Compound; Space group; Method; Remark; Volume per atom [Å³ per atom]; experiment
orthorhombic RbSrCl3; Pnma, orthorhombic; HSE; -; 34; -
cubic ZrNi2; Fd-3m, cubic; GGA-PBEsol; -; 14; volume = 13.78 Å³/atom (diffraction)
TaNbPdS6; Cm; rVV10; -; 20; -
Ti2Cu3Si; P63/mmc; GGA-PBEsol; -; 13; -
CrIn2Se4; Imma; r²SCAN; -; 25; -
monoclinic LiSbO2; P21/m, monoclinic; SOGGA; -; 14; -
tetragonal CaTa2Ru3; P4/mmm, tetragonal; r²SCAN+SOC; -; 17; -
trigonal MgZn3Te4; P3m1, trigonal; PET-OMAD-S+D3(BJ) (machine-learned potential); -; 28; -
monoclinic Na3LiMn2Br4Cl4; Pm, monoclinic; HSE; -; 26; -
orthorhombic Ir3Ru; Fmmm, orthorhombic; GGA-PBEsol; -; 14; -
tetragonal Co2AgAl3; P4/mmm, tetragonal; HISS; -; 13; -
orthorhombic BaAu2P4; Fddd, orthorhombic; GGA-PBEsol; -; 22; volume = 22.54 Å³/atom (293 K, diffraction)
monoclinic Ba4SiGeTe8; Pm, monoclinic; PET-OMat-S (machine-learned potential); -; 39; -
ErMn2Ge2; I4/mmm; GGA-PBEsol; -; 16; -
monoclinic AsPTe3; C2/m, monoclinic; rVV10; -; 28; -
hexagonal MnMoP2; P63/mmc, hexagonal; r²SCAN; doubtful; 14; -
tetragonal Ba2Sr4TiO8; I4/mmm, tetragonal; HSE; -; 18; -
Zn2SnSe3S; Cm; PET-MAD-S 1.6 (machine-learned potential); -; 25; -
monoclinic KNa2Au3C6; C2/m, monoclinic; SOGGA; -; 20; -
Pd4NiAl5; P4/mmm; r²SCAN+rVV10; -; 14; -
hexagonal ScPd6Pb2; P-62m, hexagonal; r²SCAN+rVV10; -; 17; -
tetragonal Zr2MoGe2; P4/mbm, tetragonal; MACE-MPA-0 (machine-learned potential); -; 18; -
Fe6CoPd5; Immm; r²SCAN; -; 13; -
B3 beryllium selenide; -; r²SCAN; -; 17; -